MACE-MPA-0 (machine-learned potential) run on HfTi4MoSi4 (P4/m), +2.4% uniaxial strain along [110], other dimensions held finished: total energy per atom referenced to zero strain = 8.114 meV per atom, uniaxial normal stress (compression negative) = 6.809 GPa
SevenNet-0 (machine-learned potential) run on TaRhCoPt (Pmmm), +0.5% uniaxial strain along [001] finished: total energy per atom referenced to zero strain = 0.227 meV per atom, uniaxial normal stress (compression negative) = 1.005 GPa
DFT-PBEsol run on AgAu7CuSn2 (Cm), -2.25% uniaxial strain along [100] finished: mean atomic volume = 18.2 Å³ per atom
RPA@r²SCAN run on ScB4N5 (I-4) (remark: doubtful: it includes the strain energy of another functional's geometry) finished: E_f = -0.98 eV atom⁻¹
DFT (LDA) run on InBi2Se4 (R-3m) finished: E_f = -0.37 eV atom⁻¹
rVV10 run on C2HCl5 (Pnma) finished: computed Eg (direct) = 4.157 eV
DFT-r2SCAN run on VNiGa (P63/mmc) finished: density of states N(E) averaged over approximately EF ± 0.2 eV = 0.950 states/eV per atom
LAK run on Sr3Sc2O7 (I4/mmm) finished: mean atomic volume = 14.9 Å³ per atom
DFT-r2SCAN run on RuCo4Ni3 (Pmm2) (remark: doubtful; without LO-TO splitting) finished: ω_max(Γ) = 269 cm⁻¹
PBEsol+DMFT run on NbAuIn (P63/mmc) finished: largest long-lived d-shell local moment in the paramagnetic state = 0.414 μB, largest instantaneous d-shell magnetic moment = 1.844 μB, m*/m_band = 1.280
TASK run on α-ruthenocene (C10H10Ru), +4.5% shear strain between [100] and [001] (remark: doubtful) finished: directionally averaged hole effective mass (harmonic mean) = 6.913 mₑ
MACE-MPA-0 (machine-learned potential) run on VNi4Si5 (P3m1) finished: softest optical mode frequency at q = 0 (negative if unstable) = 79.30 cm⁻¹
r²SCAN+rVV10 run on V2AgTe4 (P3m1) finished: mean atomic volume = 25.8 Å³ per atom
DFT-HSE06 run on Sc2GeO4 (Fd-3m) finished: computed Eg (direct) = 3.563 eV
DFT-PBEsol run on Hg3ZnSTe3 (R3m) (remark: without LO-TO splitting) finished: ω_max(Γ) = 269 cm⁻¹
DFT-r2SCAN run on La2IrO5 (I4/m) finished: mean atomic volume = 14.8 Å³ per atom
PET-OMat-S (machine-learned potential) run on ZrPt4Au4 (I4/mmm), +1.5% shear strain between [100] and [001] finished: total energy per atom referenced to zero strain = 0.686 meV per atom, τ_shear = 0.872 GPa
DFT-HSE06 run on L12 TiAl3 (Pm-3m), -2% uniaxial strain along [110] finished: density of states N(E) averaged over approximately EF ± 0.2 eV = 0.443 states/eV per atom, mean Fermi speed = 6.461 10⁵ m/s, total energy per atom referenced to zero strain = 3.370 meV per atom, uniaxial normal stress (compression negative) = -3.894 GPa
DFT-r2SCAN run on MnFe4 (C2/m), +1.2% biaxial strain in the (001) plane finished: density of states N(E) averaged over approximately EF ± 0.2 eV = 0.914 states/eV per atom, spin polarisation near the Fermi level = -21.22 %, largest single-site spin moment (m_max) = 3.093 μB
LDA+U run on Cu2GaScO4 (P-3m1) finished: computed Eg (direct) = 2.320 eV
DFT-HSE06 run on CsCl-type CsBr (Pm-3m), -1.6% biaxial strain in the (110) plane finished: computed Eg (direct) = 5.556 eV, total energy per atom referenced to zero strain = 1.798 meV per atom, average in-plane stress (tensile positive) = -0.444 GPa [observed: unstrained CsBr (Pm-3m): band gap 7.3 eV]
PET-OMat-S (machine-learned potential) run on BaTiP2 (P4/nmm) finished: softest optical mode frequency at q = 0 (negative if unstable) = 53.06 cm⁻¹
DFT-PBEsol run on MgZn2Hg2Te5 (Imm2) finished: E_f = -0.37 eV atom⁻¹
CHGNet 0.3.0 (machine-learned potential) run on PrNi5 (P6/mmm), +2.4% biaxial strain in the (0001) plane finished: total energy per atom referenced to zero strain = 8.782 meV per atom, average in-plane stress (tensile positive) = 3.874 GPa
DFT (LDA) run on HgSnBi2 (P4/mmm) (remark: doubtful: it includes the strain energy of another functional's geometry) finished: configurational energy (Fm-3m ordering taken as zero) = 29.04 meV per atom
DFT-PBEsol run on Cd2Hg2SeTe3 (Fmm2) finished: E_f = -0.28 eV atom⁻¹
PBEsol+D3 run on N (Cmcm), at 1.5 GPa finished: computed band-gap energy = 6.71 eV [observed: N2 (Pa-3): optical gap 8.5 eV (film, 6 K, VUV absorption)]
SevenNet-0 (machine-learned potential) run on Zn3SnO (Pm-3m) (remark: doubtful: the cell is unstable against strain in DFT) finished: bulk modulus K = 57 GPa
PET-OMat-S+D3(BJ) (machine-learned potential) run on CSe2 (P42/mnm), at 1 GPa finished: enthalpy relative to the R-3c phase = 13.59 meV per atom
DFT-HSE06 run on Sr2ZrIrO6 (C2/m), at 6 GPa finished: magnetic moment per atom = 0.10 μB/atom
DFT-r2SCAN run on K2MgCl2I2 (I4/mmm), at 1 GPa finished: mean atomic volume = 30.6 Å³ per atom
MS-PBEl run on La2BiSbO4Te2 (Amm2) finished: E_f = -1.88 eV atom⁻¹